{"compound": "Au5Mn2Pd2", "space_group": "Cc", "method": "r2SCAN meta-GGA", "calculated band gap [eV]": 0.00}
{"compound": "Ba2ZnP2", "space_group": "Ibam", "method": "GW (G0W0@r2SCAN)", "calculated band gap [eV]": 1.36}
{"compound": "Pd2SnS3", "space_group": "P-3m1", "method": "HSE06 hybrid DFT", "calculated band gap [eV]": 0.00}
{"compound": "CaGa3O7Y", "space_group": "Cmm2", "method": "HSE06 hybrid DFT", "calculated band gap [eV]": 4.95}
{"compound": "BrHHfS", "space_group": "R3m", "method": "r2SCAN+rVV10", "calculated band gap [eV]": 2.53}
{"compound": "antiperovskite Sr3SbN", "space_group": "Pm-3m", "method": "HSE06 hybrid DFT", "calculated band gap [eV]": 0.95, "experiment": "band gap = 1.15 eV (powder, diffuse reflectance)"}
{"compound": "B4O8Po", "space_group": "C2/c", "method": "HSE06 hybrid DFT", "calculated band gap [eV]": 5.42}
{"compound": "AmCu2NbO8Ra2", "space_group": "P4/mmm", "method": "HSE06 hybrid DFT", "calculated band gap [eV]": 1.45}
{"compound": "Ca6N5V", "space_group": "P6_3/mcm", "method": "HSE06 hybrid DFT", "calculated band gap [eV]": 2.06}
{"compound": "C4H14Na2O9S4", "space_group": "Pc", "method": "r2SCAN+rVV10", "calculated band gap [eV]": 4.35}
{"compound": "Fe5NiV6", "space_group": "Immm", "method": "r2SCAN meta-GGA", "calculated band gap [eV]": 0.00}
{"compound": "Ba2O6RhRu", "space_group": "C2/m", "method": "HSE06 hybrid DFT", "calculated band gap [eV]": 0.83}
{"compound": "Y3MoO6", "space_group": "R-3", "method": "HSE06 hybrid DFT", "calculated band gap [eV]": 3.25}
{"compound": "Ba4Mn3O12Sc", "space_group": "R-3m", "method": "r2SCAN+U", "calculated band gap [eV]": 0.00}
{"compound": "C16H16N6O12", "space_group": "P-1", "method": "HSE06 hybrid DFT", "calculated band gap [eV]": 3.42}
{"compound": "Br2Cl4Cs2Re", "space_group": "I4/mmm", "method": "HSE06 hybrid DFT", "calculated band gap [eV]": 3.06}
{"compound": "CeGeO8Zr2", "space_group": "I-42m", "method": "HSE06 hybrid DFT", "calculated band gap [eV]": 3.49}
{"compound": "CuLaRbSe3", "space_group": "Cmcm", "method": "r2SCAN+rVV10", "calculated band gap [eV]": 0.00}
{"compound": "Cu2EuGe2", "space_group": "I4/mmm", "method": "r2SCAN meta-GGA", "calculated band gap [eV]": 0.00}
{"compound": "Fr2LiCmBr6", "space_group": "Fm-3m", "method": "HSE06 hybrid DFT", "calculated band gap [eV]": 5.27}
{"compound": "O32Pd16Sr3", "space_group": "P-1", "method": "HSE06 hybrid DFT", "calculated band gap [eV]": 0.17}
{"compound": "Bi2CsKYb2", "space_group": "P4mm", "method": "r2SCAN+rVV10", "calculated band gap [eV]": 0.11}
{"compound": "C22H44N2O4", "space_group": "P-1", "method": "HSE06 hybrid DFT", "calculated band gap [eV]": 6.84}
{"compound": "AgRhF4", "space_group": "P21/c", "method": "GW (G0W0@r2SCAN)", "calculated band gap [eV]": 2.64}